compound  symmetry  case  method  result  experiment
MgHg2CdS4  I-42m  temperature: 300, mass of: Hg, mass: 112.4  Boltzmann equation in r2SCAN+rVV10, with Hg's mass set to 112.4  directionally averaged κ_L at 300 K from the r2SCAN phonon BTE with one element's mass altered 1.01 W m⁻¹ K⁻¹; largest eigenvalue of κ_lat (r2SCAN, phonon BTE, T = 300 K, one element's mass altered) 1.12 W m⁻¹ K⁻¹; r2SCAN BTE phonon thermal conductivity κ_ph in the direction of poorest heat conduction at 300 K, with one element assigned a different mass 0.79 W m⁻¹ K⁻¹; ratio of maximum to minimum directional lattice thermal conductivity at 300 K from the Boltzmann transport equation with r2SCAN and an altered atomic mass for one element 1.41; isotopically pure average lattice thermal conductivity at 300 K (r2SCAN, BTE, one element's mass changed) 1.01 W m⁻¹ K⁻¹; r²SCAN BTE mode-averaged phonon linewidth normalized by frequency at 300 K with mass substitution on one element 4.08 %  -
CuIn5Te8  C2  -  r2SCAN+rVV10  ρ_calc 5.79 g/cm³; E_hull (compound itself excluded from the hull) -8 meV per atom; cohesive energy of the solid 3.07 eV atom⁻¹  -
K2BaBi3O9  P-3m1  -  DFT-r2SCAN  rms electron velocity at the Fermi level 11.25 10⁵ m/s; ω_p,a 3.52 eV; Drude plasma frequency for E ∥ b 3.52 eV; intraband plasma frequency for c-axis polarisation 3.02 eV  -
NaCl-type holmium(III) nitride  -  -  Boltzmann equation in r2SCAN  relative coherence contribution to the lattice thermal conductivity at 300 K (BTE, r2SCAN) 1.00 %; r2SCAN Boltzmann-transport lattice thermal conductivity anisotropy (highest/lowest direction) at 300 K 1.00; κ_lat along the lowest-conductivity axis (T = 300 K, BTE, r²SCAN) 21.40 W m⁻¹ K⁻¹; mean phonon Γ/ω at 300 K (r2SCAN BTE) 1.70 %; Tr(κ_L)/3 (r2SCAN, T = 300 K) 21.4 W m⁻¹ K⁻¹  -
YCoAl2  Cmcm  -  DFT-PBEsol  bulk modulus K 95 GPa  -
IrSi  P213  (210) surface  DFT-r2SCAN  work function 4.98 eV  IrSi (Pnma): work function = 5.08 eV (photoemission in UHV)
SnH₄ (tin(IV) hydride)  C2/c  -  optB86b-vdW  E_form 0.26 eV atom⁻¹  -
K2V3O8  P4bm  -  r2SCAN+U  E_form -2.46 eV atom⁻¹  -
Nb₃Se₄ (213̄0) surface  P6₃/m  -  DFT-r2SCAN  specific surface energy 0.75 J/m2  -
Pd₈GaGe₂  C2/m  -  anisotropic Eliashberg theory in r2SCAN  anisotropic Eliashberg T_c (r2SCAN) 0.5 K  -
Hf₂Al  I4/mcm  -  DFT-r2SCAN  bulk modulus K 116 GPa  -
CaAl₂O₄ (calcium monoaluminate)  P2₁/m  -  DFT-HSE06  calculated bandgap energy 6.97 eV  -